According to PET-OMAD-S (machine-learned potential), bcc Mo has an atomic volume of 15.3 Å3/atom. When it is measured, the volume is 15.58 Å³/atom (diffraction).

At the PET-OMat-S (machine-learned potential) level, SmInSe2 (space group R-3m) shows an atomic volume of 30.1 Å3/atom.

According to PET-OMat-S (machine-learned potential), Al2AuAgS4 (space group P3m1) ((2,2) superlattice) has an atomic volume of 18.6 Å3/atom.

At the PET-OMat-S (machine-learned potential) level, PtPdSi (space group P4/mmm) ((2,2) superlattice) shows an atomic volume of 15.7 Å3/atom.

According to PBEsol, Ag4Mg6SrBa (space group Pmma) ((2,2) superlattice) has an atomic volume of 24.0 Å3/atom.

According to rVV10, MoNbS4 (space group R3m) ((1,1) superlattice) has an atomic volume of 19.1 Å3/atom.

At the PBEsol level, Ba2SrMgSe2S2 (space group P2/m) (2 + 2 superlattice) shows an atomic volume of 28.4 Å3/atom.

According to PBEsol, CaSrF4 (space group P4/nmm) ((4,4) superlattice) has an atomic volume of 14.6 Å3/atom.

At the r2SCAN level, RuMnAs2P2 (space group P2/m) ((1,1) superlattice) (remark: doubtful) shows an atomic volume of 15.2 Å3/atom.

According to PET-OMAD-S (machine-learned potential), InCdZr6 (space group Pm-3) ((1,1) superlattice) has an atomic volume of 21.5 Å3/atom.

At the HSE06 level, GaAlCu2S4 (space group P222_1) ((2,2) superlattice) shows an atomic volume of 18.8 Å3/atom.

At the r2SCAN level, HgZnAs2P2 (space group P222_1) ((2,2) superlattice) shows an atomic volume of 22.1 Å3/atom.

According to r2SCAN, Hf2CTe (space group R3m) has an atomic volume of 17.5 Å3/atom.

According to r2SCAN, AlGaO2 (space group R-3m) has an atomic volume of 10.3 Å3/atom.

According to r2SCAN, MoCs2Br6 (space group P-3m1) has an atomic volume of 35.0 Å3/atom.

At the PBEsol level, Cr2CN (space group C2/m) ((2,2) superlattice) shows an atomic volume of 8.0 Å3/atom.